DFT results

formula & space group & system & functional & remark & result & experiment \\
\hline
zinc(II) selenide & - & uniaxial [001] strain of +2% & rSCAN & - & mean atomic volume 22.7 Å³ per atom & unstrained ZnSe (F-43m): volume 22.76 Å³/atom (diffraction) \\
L10 PtZn & P4/mmm & at 5 GPa & DFT-PBEsol & - & lattice parameter a 2.819 angstrom; c-axis length 3.439 angstrom; crystal density 15.82 g/cm³; ⟨d_NN⟩ 2.632 angstrom; min. Zn–1NN distance 2.632 angstrom; maximum distance from Zn to its first-shell neighbors 2.819 angstrom & PtZn (P4/mmm) at ambient pressure: a = 2.864, c = 3.51 Å (diffraction) \\
tetragonal BeZnS2 & P-4m2 & - & PET-OMAD-S (machine-learned potential) & without LO-TO splitting & top zone-centre optical mode 570 1/cm & - \\
cubic ordered AuAl1.5Ga0.5 & Pn-3m & - & DFT-PBEsol & - & crystal density 8.328 g/cm³; ⟨d_NN⟩ 2.603 angstrom; lattice parameter a 6.011 angstrom; mean bond length at the Ga site for 4-fold coordination 2.603 angstrom; mean bond length at the Al site for 4-fold coordination 2.603 angstrom & - \\
tetragonal In2AlP2As & I-4m2 & - & PET-OMat-S (machine-learned potential) & - & c44 42.57 GPa; ν_VRH 0.274; empirically estimated Vickers hardness 4.973 GPa; polycrystalline P-wave velocity 4.962 km s⁻¹; transverse elastic wave velocity in the polycrystal 2.767 km s⁻¹; θ_D from elastic constants 312.4 K & - \\
CrB-type VB & Cmcm & - & DFT-PBEsol & - & mean atomic volume 8.9 Å³ per atom & volume 9.43 Å³/atom (diffraction) \\
tetragonal AlB2N2P & I-4m2 & +2.4% biaxial strain parallel to (001), zero out-of-plane strain & HSE06@PBE & - & computed VBM–CBM gap 2.06 eV & - \\
trigonal Pt2Al3 & P-3m1 & (0001) biaxial strain, ε = +3% & DFT-PBEsol & - & electron-phonon resistivity at 300 K 7.5 μΩ cm & - \\
A-lanthanum(III) oxide & - & at 7.5 GPa & PBE0@PBE & - & computed VBM–CBM gap 6.38 eV & La2O3 (P-3m1) at ambient pressure: band gap 5.5 eV \\
orthorhombic SbGaNAs & Pmm2 & - & DFT-PBE & - & DOS within ~0.2 eV of E_F 0.242 states/eV per atom; average band velocity magnitude at E_F 5.684 10⁵ m/s & - \\
epsilon-hafnium dihydride & - & - & DFT-PBEsol & - & electron-phonon resistivity at 300 K 11.8 μΩ cm & - \\
tetragonal YBi2O4F & P4/mmm & - & DFT-PBEsol & doubtful: the cell is unstable against strain in DFT & c11 186.1 GPa; c12 96.17 GPa; c13 39.31 GPa; c33 154.0 GPa; c44 -52.06 GPa & - \\
tetragonal NiCu2Ag & P4/mmm & - & DFT (LDA) & - & c33 216.9 GPa; c44 93.86 GPa; ν_VRH 0.359; polycrystalline P-wave velocity 5.078 km s⁻¹; transverse elastic wave velocity in the polycrystal 2.382 km s⁻¹; θ_D from elastic constants 348.9 K & - \\
trigonal TaNbSi & P3m1 & - & DFT (r2SCAN) & - & formation energy from the elements -0.04 eV atom⁻¹ & - \\
Hg2SeTe & R3m & - & DFT-PBEsol & - & c44 11.99 GPa; ν_VRH 0.363; polycrystalline P-wave velocity 2.843 km s⁻¹; transverse elastic wave velocity in the polycrystal 1.318 km s⁻¹; θ_D from elastic constants 139.5 K & - \\
zinc-blende aluminium phosphide & F-43m & - & PET-OMat-S (machine-learned potential) & - & mean atomic volume 20.9 Å³ per atom & - \\
hexagonal TiNbN2 & P-6m2 & in the unit cell of TiMoN2 & DFT (LDA) & - & computed VBM–CBM gap 0.00 eV & - \\
trigonal HfZr2C2N & P3m1 & - & PET-OMAD-S (machine-learned potential) & - & formation energy from the elements -1.35 eV atom⁻¹ & - \\
otavite (cadmium carbonate) & - & - & DFT-PBEsol & - & lowest zone-center optical phonon frequency (negative if imaginary) 89.07 1/cm; isotropic average of the lattice thermal conductivity tensor at 300 K 4.198 W/mK; in-plane (⊥ c) lattice thermal conductivity at 300 K 4.312 W/mK; κ_ph ∥ c at 300 K 3.970 W/mK; average lattice thermal conductivity of the isotopically pure crystal at 300 K 4.235 W/mK & - \\
cadmium telluride & - & uniaxial [110] strain of +2.4% & r2SCAN+D3(BJ) & - & strain energy 2.341 meV/atom; uniaxial tensile stress (negative in compression) 0.911 GPa & - \\
tetragonal Sc2AgRh & P4/mmm & - & DFT-PBEsol & - & crystal density 7.069 g/cm³; ⟨d_NN⟩ 2.841 angstrom; mean bond length at the Rh site for 8-fold coordination 2.841 angstrom; mean bond length at the Ag site for 8-fold coordination 2.841 angstrom & - \\
rhombohedral ordered Sc0.25Al0.5Ga0.25N & R-3m & - & AM05 & - & conduction-band effective mass 0.45 m_e & - \\
trigonal ScYGaN3 & P3m1 & - & PET-OMAD-S (machine-learned potential) & - & incompressibility 187 GPa & - \\
K2Te & Fm-3m & - & DFT-PBEsol & - & crystal density 2.602 g/cm³; ⟨d_NN⟩ 3.494 angstrom; lattice parameter a 8.069 angstrom; average distance from the Te site to its 8 nearest neighbors 3.494 angstrom & density 2.51 g/cm³ (fluorite, X-ray), a = 8.15 Å (fluorite, X-ray diffraction) \\